DFT results

| Compound | Space group | Case | Method | Remark | Calculated E_gap [eV] | experiment |
|---|---|---|---|---|---|---|
| IrCoZn₆ | Pmm2 | - | optB86b-vdW | - | 0.0 | - |
| RbAgPtF6 | P312 | - | HSE | - | 4.1 | - |
| MgBeZn₂Se₄ | Aem2 | - | HSE | - | 3.1 | - |
| Ti2WSi3C6 | P3m1 | on the lattice of Hf2WSi3C6 | r²SCAN | - | 0.0 | - |
| YPd5Al4 | P4/mmm | +0.75% uniaxial strain along [100] | vdW-DF2 | - | 0.0 | - |
| C₂H₆N₁₀S₂ | P1̄ | at 4.5 gigapascals | DD-PBE0 | - | 3.6 | - |
| NaCdCl₃ | R3̄ | - | HSE | - | 5.3 | - |
| Cu₂CdSnSe₄ | I4̄ | at the lattice parameters of Cu₂ZnSnSe₄ | SCAN0 | - | 1.4 | unstrained Cu2CdSnSe4 (I-42m): band gap = 0.9 eV |
| VTa₃C₃Si | R3m | - | HSE | - | 0.0 | - |
| NaSrHfNbO₆ | F4̄3m | - | HSE06@PBE | - | 4.4 | - |
| Ag₄AuSnSb₂ | P4̄m2 | - | r²SCAN | - | 0.0 | - |
| Fe₂Se₃O₁₂ | P2₁/c | - | r2SCAN+rVV10 | not the ground state | 1.8 | - |
| fergusonite YNbO₄ | - | - | TASK | - | 4.6 | band gap = 4.4 eV (transmittance) |
| ordered Hf₀.₅Ti₁.₅BiP | P3m1 | - | HSE12s | - | 0.0 | - |
| RuCo5Cu2 | Immm | +4.5% shear strain between [001] and [100] | r²SCAN | - | 0.0 | - |
| TiPtS2Se2 | P-3m1 | on the lattice of TiSnS2Se2 | HSE | - | 0.6 | - |
| AgAlSnS₄ | C2 | - | GGA-PBEsol | - | 0.8 | - |
| CoVO₄ | Cmmm | under biaxial strain of +1% in the (100) plane | r²SCAN | - | 0.0 | - |
| 1T-HfSe₂ | P3̄m1 | - | HSE06+D3(BJ) | - | 0.8 | band gap = 1.13 eV (1T octahedral layered) |
| Rb₂TiWN₄ | I4̄ | at the lattice parameters of K₂TiWN₄ | HSE | - | 2.9 | - |
| MgCu₂In₂S₅ | P1 | P1 site ordering | HSE | - | 1.1 | - |
| ordered Hf₀.₂₅Zr₀.₇₅O₂ | C2/m | at the lattice parameters of HfTi₃O₈ | r²SCAN | doubtful: a control may not isolate what it is meant to, or may not be quite as described | 4.5 | - |
| HfFeAl₅ | P4/mmm | under biaxial strain of -1.2% in the (110) plane | HSE | - | 0.0 | - |
| Sn₃Zn₃Se₅Te | P3m1 | - | GGA-PBEsol | doubtful: the gap is so narrow that the bands may be crossed or inverted | 0.0 | - |